First-principles data

tetragonal K2MgGeO4 (space group I-4) was studied in DFT (LDA), where its volume equals 14.5 Å³ per atom.
Cd5Se4Te (space group R3m) was studied in DFT (r2SCAN), where its volume equals 30.1 Å³ per atom.
ScNbMoGa (space group Cmm2) was studied in DFT (r2SCAN), where its volume equals 17.6 Å³ per atom.
Within hybrid DFT (HSE06), trigonal CsKPdC2 (space group P3m1) is found to have a volume of 27.4 Å³ per atom.
monoclinic ordered Hf0.5Ti0.5Se2 (space group P2/m) ((100)-plane biaxial strain: -2%) was studied in DFT (LDA), where its volume equals 20.8 Å³ per atom.
Within PET-MAD-S 1.6 (machine-learned potential), orthorhombic NbWO5 (space group Amm2) is found to have a volume of 13.5 Å³ per atom.
Within MS0, LaTiNi2Ge2 (space group P-3m1) is found to have a volume of 17.0 Å³ per atom.
Within DFT (PBEsol), tetragonal Ba2SrIn (space group P4mm) is found to have a volume of 45.5 Å³ per atom.
orthorhombic ordered YSc0.5In0.5N2 (space group Pmmm) (at 10 gigapascals) was studied in DFT (r2SCAN), where its volume equals 12.8 Å³ per atom.
tetragonal RuCo2NiSi8 (space group P4/mmm) was studied in GFN1-xTB (tight binding) (remark: doubtful: it relaxed to a cell whose proportions differ from the given one's by over 8%), where its volume equals 14.7 Å³ per atom.
rhombohedral Al2NP (space group R3m) was studied in r2SCAN+rVV10, where its volume equals 14.9 Å³ per atom.
Ba2ScNaO4 (space group P4/mmm) was studied in DFT (r2SCAN), where its volume equals 18.7 Å³ per atom.
orthorhombic MgCd2SSe2 (space group Immm) was studied in DFT (PBEsol), where its volume equals 20.8 Å³ per atom.
Sr3SiO (space group Imma) was studied in MACE-MPA-0 (machine-learned potential), where its volume equals 25.6 Å³ per atom. Experiment gives Sr3SiO (Pnma) a volume of 25.54 Å³/atom (diffraction).
Within DFT (PBEsol), Al2Ga2AsSb3 (space group Pmm2) is found to have a volume of 27.2 Å³ per atom.
Within DFT (PBEsol), hexagonal BaAuGe (space group P63/mmc) is found to have a volume of 27.2 Å³ per atom.
Within DFT (r2SCAN), tetragonal ordered Mg0.75Zn0.25S (space group I-42m) is found to have a volume of 21.9 Å³ per atom.
tetragonal CaAg2SiS4 (space group I-42m) was studied in DFT (PBEsol), where its volume equals 22.2 Å³ per atom.
ScTaN2O (space group Ima2) was studied in SG4, where its volume equals 11.5 Å³ per atom.
Within DFT (r2SCAN), tetragonal Ru2W2CN (space group I-4m2) is found to have a volume of 11.9 Å³ per atom.
monoclinic MnAu4 (space group C2/m) was studied in DFT (r2SCAN) (remark: not the ground state), where its volume equals 17.1 Å³ per atom.
tetragonal ordered Hf0.5Zr0.5GeAs (space group P4mm) was studied in WC, where its volume equals 18.3 Å³ per atom.
Within PET-OMat-S+D3(BJ) (machine-learned potential), SnPtS4 (space group P-3m1) (+1.5% uniaxial strain along [1-100]) is found to have a volume of 19.9 Å³ per atom.
rhombohedral Ba2IrCu (space group R3m) was studied in DFT (PBEsol), where its volume equals 33.5 Å³ per atom.
tetragonal AgInGeTe4 (space group I-4) was studied in DFT (r2SCAN), where its volume equals 34.6 Å³ per atom.
antiperovskite Sr3SnO (space group Pm-3m) was studied in DFT (LDA), where its volume equals 25.6 Å³ per atom.
orthorhombic IrPd2Al4 (space group Cmmm) was studied in PET-OMat-S (machine-learned potential), where its volume equals 15.6 Å³ per atom.
Within DFT (r2SCAN), BaSrO4 (space group Cmmm) is found to have a volume of 15.4 Å³ per atom.
Within DFT (PBEsol), monoclinic GaBAl4N6 (space group Cm) is found to have a volume of 9.8 Å³ per atom.
tetragonal Mg3Y2Sc (space group P4/mmm) was studied in DFT (PBEsol), where its volume equals 25.3 Å³ per atom.
Within PET-OMat-S (machine-learned potential), AlB2-type ScB2 ((0001)-plane biaxial strain: -1.6%) is found to have a volume of 9.8 Å³ per atom. Measurements on unstrained ScB2 (P6/mmm) find a volume of 10.08 Å³/atom (diffraction).
Within HSE06+D3, monoclinic ZrS2Br2 (space group C2/m) is found to have a volume of 27.2 Å³ per atom.